Calculated properties

With r²SCAN, we obtain for HgCdOSe (space group Pca2_1) a D_calc of 7.89 g/cm^3, a decomposition energy (negative if stable) of 127 meV per atom and a cohesive energy Ec of 2.36 eV per atom.
With r²SCAN, we obtain for Hf2Mo2C3 (space group R-3m) an atomic volume of 12.4 Å3/atom.
Calculations on La2CoMn6Rh7O24 (space group R-3) with HSE06 yield a largest local moment of 3.32 μB, a μ_0M_s of 0.00 T and an energy change from FM to the most stable non-FM ordering of -12 meV per magnetic atom.
Calculations on the Cu_Mg defect in wurtz-stannite Cu2MgSiS4 with the study of a defect (r2SCAN, against HSE06's band edges) yield an E_form (mid-gap Fermi level, growth conditions favoring the defect) of -0.40 eV.
As measured, Cu(SCN)2 (P-1) has an ordered moment of 0.3 μB (triclinic chain structure, for Cu, 1.4 K, powder neutron diffraction). Calculations on copper dithiocyanate (space group P-1) with r2SCAN+rVV10 yield a largest local moment of 0.48 μB, a μ_0M_s of 0.00 T and an energy change from FM to the most stable non-FM ordering of -19 meV per magnetic atom.
With r²SCAN, we obtain for DyMn2SiC (space group Cmcm) (remark: 4f moments left out) a largest local moment of 2.22 μB, a μ_0M_s of 0.00 T, an abs((N_↑ − N_↓)/(N_↑ + N_↓)) at EF of 0.00 % and an energy change from FM to the most stable non-FM ordering of -22 meV per magnetic atom.
With r²SCAN, we obtain for the (10-11) surface of Y2Mn5Co12 (space group R-3m) a γ_surf of 1.80 J m-2.
In experiments on CoP (Pnma), the density is 6.24 g/cm³ (MnP type). Calculations on MnP-type cobalt monophosphide with r2SCAN+rVV10 yield a D_calc of 6.65 g/cm^3, a cohesive energy Ec of 4.80 eV per atom and a DOS at the Fermi level of 0.308 per eV per atom.
Calculations on Mg2Al2Te2S3 (space group P-3m1) with r2SCAN+rVV10 yield a shear modulus of 22 GPa and a Young's modulus of 54 GPa.
Calculations on Sb2Si3O9 (space group P6_3/m) with DD-r2SCANH with spin-orbit coupling yield a minimum direct energy gap less the fundamental gap with the dielectric-dependent hybrid DD-r²SCANH of 0.26 eV.
With r2SCAN, harmonic, we obtain for Ir6Al19 (space group C2/m) a lowest Γ-point optical phonon frequency (r2SCAN, negative if imaginary) of 28 cm⁻¹, a highest Γ-point phonon frequency without LO-TO splitting (r2SCAN) of 508 cm⁻¹, a r2SCAN minimum phonon frequency ω_min over cell-doubling modes (< 0 if imaginary) of -47 cm⁻¹, a frequency of the leading phonon instability in r²SCAN (negative, 0 if no mode is unstable) of -47 cm⁻¹ and a r²SCAN maximum phonon frequency ω_max of 508 cm⁻¹.
Calculations on a (111)-oriented surface of Ta4CN (space group C2/m) with the study of a molecule's splitting in DFT (r2SCAN, on a path from the gas that only a learned potential relaxed) (remark: on (111)) yield a H2 dissociation barrier starting from the gas-phase molecule at the r2SCAN level of 0 eV.